Ba(SCN)Cl (P21/m): theory against experiment

Volume: calculated: SevenNet-l3i5 (machine-learned potential) 24.55 Å³/atom; r²SCAN 23.55 Å³/atom; GGA-PBEsol 22.63 Å³/atom; LDA 21.38 Å³/atom; optB88-vdW 23.19 Å³/atom; PET-OMAD-S (machine-learned potential) 22.63 Å³/atom; GGA-PBE 24.27 Å³/atom; HSE 23.93 Å³/atom; MACE-MPA-0 (machine-learned potential) 24.9 Å³/atom; HSEsol 22.64 Å³/atom; rev-vdW-DF2 23.06 Å³/atom; PET-OMat-S (machine-learned potential) 24.42 Å³/atom; PET-OMat-S+D3(BJ) (machine-learned potential) 23.19 Å³/atom; r2SCANh 23.51 Å³/atom | measured: 23.32 Å³/atom (diffraction)